Crystal	Space group	Case	Functional	Remark	Result	experimental value
TiHf2Mg2	I4/mmm	Cu substitutional on Mg (Cu_Mg), 1 in every 10 substituted	r²SCAN	-	a 3.038 Å; length of lattice vector c 22.38 Å; mean dopant-site bond length (CN = 12) 3.072 Å; volume change per atom -2.705 %	-
NaAgN2O4	Fdd2	-	PBEsol	-	a 7.693 Å; lattice parameter b 11.08 Å; length of lattice vector c 10.49 Å; ρ 3.312 g/cm3; ⟨d_NN⟩ 1.516 Å; min. internuclear distance 1.261 Å	a = 7.913, b = 10.857, c = 10.721 Å (diffraction, on the paper's own axes), density 3.26 g/cm³ (II, 298 K)
Al8Cr4La	C2/m	Si substitutional on Al (Si_Al) (14-fold site), 1 in every 16 substituted	PBEsol	-	a 10.23 Å; lattice parameter b 8.953 Å; length of lattice vector c 4.974 Å; mean dopant-site bond length (CN = 14) 2.875 Å; volume change per atom -0.995 %	-
CdTa4C2As	Amm2	-	r²SCAN	-	a 13.09 Å; lattice parameter b 3.250 Å; length of lattice vector c 5.627 Å; ρ 12.97 g/cm3; ⟨d_NN⟩ 2.353 Å; mean interatomic distance between arsenic and its 6 nearest neighbouring atoms 2.628 Å	-
NiFeAs	P-62m	Co substitutional on Ni (Co_Ni), 1 in every 9 substituted	PBEsol	not the ground state	a 5.941 Å; length of lattice vector c 3.502 Å; mean dopant-site bond length (CN = 4) 2.257 Å; volume change per atom 0.099 %	-
SnRh2RuSc4	R-3m	Bi substitutional on Sn (Bi_Sn), 1 in every 4 substituted	r²SCAN	-	a 4.633 Å; length of lattice vector c 23.35 Å; mean dopant-site bond length (CN = 14) 3.152 Å; volume change per atom 0.895 %	-
Al2InAsSb2	Imm2	Si substitutional on Al (Si_Al), 1 in every 18 substituted	r²SCAN	-	a 4.356 Å; lattice parameter b 12.96 Å; length of lattice vector c 6.158 Å; mean dopant-site bond length (CN = 4) 2.589 Å; volume change per atom 0.196 %	-
Sr2CuF6	Cmce	-	PBEsol	-	a 16.29 Å; lattice parameter b 5.710 Å; length of lattice vector c 5.705 Å	a = 16.446, b = 5.708, c = 5.708 Å (diffraction, on the paper's own axes)